| Compound | Symmetry | Case | Theory | Remark | Result | measured |
|---|---|---|---|---|---|---|
| Ba2Hf2N3Cl3 | P-4m2 | - | PET-MAD-S 1.6 (machine-learned potential) | without LO-TO splitting | highest zone-center phonon 889 cm⁻¹ | - |
| Sr2HfRuO6 | I4/m | +2% isotropic strain within the (100) plane | LDA | - | magnetic moment 0.19 μB per atom | - |
| TaWS4 | P-3m1 | +2.4% isotropic strain within the (0001) plane | PBE+D3(BJ) | - | strain normal to the (0001) plane -0.624 % | - |
| Ca2ZrTiO6 | P4/mmm | - | PBE | doubtful | electron effective mass 0.67 electron masses | - |
| CaMgRb2F6 | Fm-3m | under uniaxial strain of -0.5% in the [001] direction | PBEsol+D3 | - | calculated smallest direct gap 6.580 eV | - |
| Al4TeSeP2 | Fmm2 | - | PBE | - | density of states within about 0.2 eV of the Fermi level 0.310 states/eV per atom | - |
| zinc-blende CdO | - | - | HSE06 | - | calculated band gap 1.00 eV | CdO (Fm-3m): optical gap 2.1 eV (mostly optical data, may exceed electronic gap) |
| Nb3WO8 | Cmmm | - | PET-OMat-S (machine-learned potential) | - | lowest optical phonon at the zone centre (negative if imaginary) 94.63 cm⁻¹ | - |
| AgAlSSe | R3m | -1.5% biaxial strain in the (0001) plane | HSEsol | - | calculated smallest direct gap 0.524 eV | - |
| ordered NbAs0.5P0.5 | Imm2 | under uniaxial strain of +1% in the [001] direction | SevenNet-0 (machine-learned potential) | - | volume 17.2 Å³ per atom | - |
| MoCo3GeSi3 | R3 | at 6 GPa | LDA | - | volume 11.5 Å³ per atom | - |
| Na2FeP2O7 | P-421m | - | r2SCAN | - | largest spin moment on one atom 3.610 μB | - |
| GeSe | - | sheet | PW91 | without LO-TO splitting | highest zone-center phonon 223 cm⁻¹ | - |
| HfCoNi2Si4 | Pm | under uniaxial strain of +0.8% in the [100] direction | PBE | - | volume 13.8 Å³ per atom | - |
| HfSiO4 | Cmmm | - | PET-OMAD-S (machine-learned potential) | without LO-TO splitting | highest zone-center phonon 848 cm⁻¹ | HfSiO4 (I41/amd): highest zone-centre phonon 1018 cm⁻¹ (Raman spectroscopy) |
| VSnS4 | Cmmm | - | r2SCAN | - | formation energy -0.59 eV per atom | - |
| ordered Cd0.2Hg0.8Te | I-4m2 | - | PET-OMat-S+D3(BJ) (machine-learned potential) | - | volume 35.1 Å³ per atom | - |
| Nb2SnO6 | P-3m1 | under 4 GPa | PBEsol | - | hole mass (harmonic mean over directions) 1.459 m_e | - |
| Li2Ge5 | P4/mbm | - | PET-OMAD-S (machine-learned potential) | - | shear modulus (Hill average) 29.01 GPa; Young's modulus (Hill average) 74.70 GPa; elastic constant C11 89.80 GPa; elastic constant C12 61.76 GPa; elastic constant C13 26.20 GPa; elastic constant C33 120.0 GPa | - |
| KSr2AsF2 | P-6m2 | under 2 GPa | LDA | - | volume 21.9 Å³ per atom | - |
| ε-HFeO2 | Pmn21 | - | r2SCAN | - | largest spin moment on one atom 3.951 μB | HFeO2 (Pnma): ordered moment 3.8 μB (powder, for Fe, quoted from Bocquet and Kennedy) |
| MnVAs2Br2 | Pm | - | r2SCAN | - | magnetic moment 0.70 μB per atom | - |
| wurtzite AlN | P63mc | - | PBE | - | bulk modulus 193 GPa | bulk modulus 202 GPa (wurtzite) |
| W3TiS4Se4 | P-6m2 | - | PBEsol | - | density of states within about 0.4 eV of the Fermi level 0.226 states/eV per atom | - |
| WVO4 | P-6m2 | - | PBE+D3(BJ) | - | magnetic moment 0.10 μB per atom | - |
| CdZnSSe | Pmm2 | -0.8% uniaxial strain along [001] | PBE | - | energy relative to the unstrained cell 0.205 meV/atom; uniaxial stress, positive in tension -0.299 GPa | - |
| ZrMo2O8 | - | isolated sheet, biaxial strain ε∥ = +0.5% | LDA | doubtful | hole mass (harmonic mean over directions) 5.438 m_e | - |
| TaNbN2 | P-6m2 | -2% uniaxial strain along [0001] | PET-OMAD-S (machine-learned potential) | - | energy relative to the unstrained cell 8.179 meV/atom; uniaxial stress, positive in tension -12.58 GPa | - |
| MoSeTe | Pm | - | PBEsol | - | calculated smallest direct gap 0.826 eV | - |
| GaSb | Immm | - | PET-OMat-S (machine-learned potential) | - | bulk modulus 48 GPa | GaSb (zincblende, F-43m): bulk modulus 58 GPa (low-temperature limit) |
| LaPbAlNbO6 | F-43m | -1.5% biaxial strain in the (001) plane | PET-MAD-S 1.6 (machine-learned potential) | - | volume 11.8 Å³ per atom | - |
| NbW2MoS8 | Pmm2 | same cell size and shape as NbW2MoSe8 | optB86b-vdW | - | density of states within about 0.4 eV of the Fermi level 0.226 states/eV per atom | - |